[r2SCAN, quasi-harmonic to first order] Zr6FeGa2 (P-62m): mean linear thermal expansion at 300 K by r2SCAN = 10.47 10⁻⁶/K, mean linear thermal expansion from 300 to 1000 K by r2SCAN = 11.1 10⁻⁶/K, mean Grüneisen parameter at 300 K by r2SCAN = 1.57, thermal pressure coefficient at 300 K by r2SCAN = 3.22 MPa/K
[r2SCAN+U] Fe2P3O10 (#11): formation energy = -2.25 eV per atom
[hybrid DFT (HSE06)] HfTiO4 (#18): net magnetic moment = 0.00 μB per atom
[DFT (r2SCAN)] NaCl-type PrN: shear modulus = 97 GPa, Young's modulus = 238 GPa
[r2SCANh] KHoO2 (#166): static dielectric constant = 12.9
[DFT (r2SCAN)] Gd3Pt (Pnma), (021) surface: work function = 3.25 eV
[r2SCAN+U] CrF3 (#167): formation energy = -3.04 eV per atom [experiment: formation enthalpy = -1173 kJ/mol (298 K)]
[strained cells' levels (r2SCAN, without spin-orbit coupling)] Cu2InGaTe4 (#82): holes' deformation potential = 2.3 eV
[Boltzmann equation in PET-OMAD, on a structure that the potential relaxed and DFT didn't] Mg2TaN3 (#36), temperature: 300: mean lattice thermal conductivity at 300 K by the Boltzmann equation in a learned potential = 28.66 W/(m K), lattice thermal conductivity in its best direction at 300 K by the Boltzmann equation in a learned potential = 32.28 W/(m K), lattice thermal conductivity in its worst direction at 300 K by the Boltzmann equation in a learned potential = 26.63 W/(m K), ratio of the best direction's lattice thermal conductivity to the worst's at 300 K by the Boltzmann equation in a learned potential = 1.21, mean lattice thermal conductivity with one isotope of each element at 300 K by the Boltzmann equation in a learned potential = 29.22 W/(m K), mean width of the phonons, as a share of their frequency, at 300 K by the Boltzmann equation in a learned potential = 0.69 %
[r2SCAN+rVV10] TiSe2 (#187): formation energy = -1.17 eV per atom
[DFT (r2SCAN)] TaBr4Cl(0 1 -1) slab (#2): ionization potential = 7.24 eV
[r2SCAN+U] BaMn2O4 (#57): largest atomic moment = 3.24 μB, magnetisation = 0.00 T, lead of parallel spins over the best other order = -56 meV per magnetic atom
[r2SCAN+rVV10] AgMgGaSe3 (#8): density = 4.84 g/cm³, energy above competing phases = 37 meV/atom, cohesive energy = 3.48 eV/atom
[Boltzmann equation in r2SCAN] La6IrO12 (R-3): share of the lattice thermal conductivity that is tunnelling between modes at 300 K by the Boltzmann equation in r2SCAN = 9.35 %, mean width of the phonons, as a share of their frequency, in r2SCAN at 300 K = 2.5 %
[DFT (PBEsol)] Bi24Nb2O41 (P222): bulk modulus = 53 GPa
[DFT (r2SCAN)] RuZn6 (#225): formation energy = -0.16 eV per atom
[Boltzmann equation in r2SCAN+U] CaCu(SeO3)2 (#15) (remark: without scattering by spins): ratio of the lattice thermal conductivity in r2SCAN+U at 300 K in the best direction to that in the worst = 2.11, lattice thermal conductivity in r2SCAN+U at 300 K in the worst direction = 2.21 W/(m K), mean lattice thermal conductivity at 300 K by the Boltzmann equation in r2SCAN+U = 3.45 W/(m K)
[DFT (r2SCAN)] Ti4AlC3 (#194): resistivity at 300 K of a square wire 8 nm wide in r2SCAN, with any correction for spin-orbit coupling = 29.0 μΩ cm, Drude lifetime of the electrons at 300 K in r2SCAN, with any correction for spin-orbit coupling = 33.0 fs, phonon-limited resistivity at 77 K by Ziman's formula in r2SCAN, with any correction for spin-orbit coupling = 0.98 μΩ cm, plasma energy in r2SCAN, with any correction for spin-orbit coupling = 2.98 eV, rise of the phonon-limited resistivity with temperature at 300 K in r2SCAN, with any correction for spin-orbit coupling = 0.464 % per K, ratio of the highest to the lowest resistivity by direction in r2SCAN, with any correction for spin-orbit coupling = 4.60
[DFT (r2SCAN)] Mg3InN (#221): shear modulus = 51 GPa, Young's modulus = 125 GPa
[r2SCAN+U] ZnMnGeO4 (#62): shear modulus = 48 GPa, Young's modulus = 127 GPa
[the Boltzmann equation for a metal (on r2SCAN's electron-phonon coupling, with PBEsol's spin-orbit correction)] TaRu7 (#187): mean free path of electrons at 300 K in r2SCAN, with any correction for spin-orbit coupling = 3.5 nm, phonon-limited resistivity at 300 K in r2SCAN, with any correction for spin-orbit coupling = 24.70 μΩ cm, resistivity at 300 K of a square wire 8 nm wide in r2SCAN, with any correction for spin-orbit coupling = 23.8 μΩ cm, Drude lifetime of the electrons at 300 K = 6.1 fs, ratio of the highest to the lowest resistivity by direction in r2SCAN, with any correction for spin-orbit coupling = 1.55, phonon-limited resistivity at 300 K along the best direction in r2SCAN, with any correction for spin-orbit coupling = 18.87 μΩ cm
[DFT (r2SCAN)] Sc2IrGa (P4/mmm), (110) surface: surface energy = 1.42 J/m²
[DFT (r2SCAN)] SrCaFeTaO6 (P21), (100) surface: ionization potential = 5.43 eV
[HSE06, with r2SCAN's spin-orbit correction] YInSe3 (Pnma), wavelength: 670, thickness: 2000, diameter: 20, bias: 3, gap: HSE06, bands: semilocal: computed band gap in the photodiode = 1.18 eV
[r2SCAN+rVV10] Ti2AlSi3 (#38): volume = 14.4 Å³ per atom
[hybrid DFT (HSE06)] Zn3TeS2 (Cc): net magnetic moment = 0.00 μB per atom
[r2SCAN+U] Cu3(AsO4)2 (#2): volume = 11.8 Å³ per atom [experiment: Cu3(AsO4)2 (P21/c): volume = 11.89 Å³/atom (diffraction)]
[r2SCAN+U+rVV10] Sc2TiO5 (#36): bulk modulus = 177 GPa
[r2SCAN+rVV10] HoFe4B (#191) (remark: 4f moments left out): largest atomic moment = 2.77 μB, magnetisation = 1.27 T, size of the spin polarisation at Fermi level = 11 %, lead of parallel spins over the best other order = 28 meV per magnetic atom
[a learned potential, at 300 K with vibrations, on a structure that the potential relaxed and DFT didn't] SnO2 (#60): volume at 300 K with vibrations by a learned potential = 11.68 Å³ per atom [experiment: SnO2 (P42/mnm): volume = 11.97 Å³/atom (diffraction)]
[HSE06+D3] Ga4SnSb2Se (#121): volume = 26.8 Å³ per atom
[r2SCANh] pabstite (BaSnSi3O9): electronic permittivity = 2.69, lowest optical vibration at Γ = 64 cm⁻¹, highest vibration at Γ, with the longitudinal shift = 1140 cm⁻¹